Simulation summary

RbBaPdTaO6 [F-43m], (110) surface
functional: r²SCAN+rVV10
surface energy: 1.57 J/m2

rhombohedral Ta3N2 [R-3c], dilute Cu solute
functional: r²SCAN
heat of solution of Cu: 1.71 eV
heat of solution of Cu at saturation: 1.71 eV
change of volume by one atom of Cu: -1.1 Å³
excess of the heat at saturation over that from the element: 0.00 eV

triclinic Ta3IrIn3Bi8SbO28(-112) slab [P1]
functional: r²SCAN
remark: may be polar
surface energy: 0.88 J/m2

Be4ZrN4 [I422]
functional: r²SCAN
density: 3.76 g/cm³
cohesive energy: 5.41 eV/atom

tetragonal IrZr2 [I4/mcm]
functional: r²SCAN
density: 10.19 g/cm³
energy above competing phases: 33 meV/atom
cohesive energy: 6.89 eV/atom
states at Fermi level: 0.97 per eV per atom

rosiaite-type calcium metaantimonate
functional: r²SCAN
volume: 13.4 Å³/atom
experiment: volume 13.27 Å³/atom (294 K, diffraction)

monoclinic ordered W0.5Mo0.5Se2 [Pm]
functional: r²SCAN+rVV10
formation energy: -0.69 eV/atom

tetragonal CdSnAs2 (cadmium tin arsenide) [P-4m2], face: (0 0 1)
functional: r²SCAN+rVV10
share of the equilibrium shape on {001}: 16 %

tetragonal ordered Hf0.25Zr0.75O2 [I-42m]
functional: r²SCAN
electronic permittivity: 4.99
lowest optical vibration at Γ: 73 cm⁻¹
highest vibration at Γ, with the longitudinal shift: 740 cm⁻¹

triclinic ReNb7Ta7IrO40 [P1]
functional: r²SCANh
computed band gap: 2.09 eV

trigonal MgBaO2 [P3121]
functional: HSE06
computed least direct gap: 4.86 eV
computed band gap with spin-orbit coupling: 4.74 eV

nordenskiöldine (CaSnB2O6)
functional: HSE06
computed least direct gap: 6.24 eV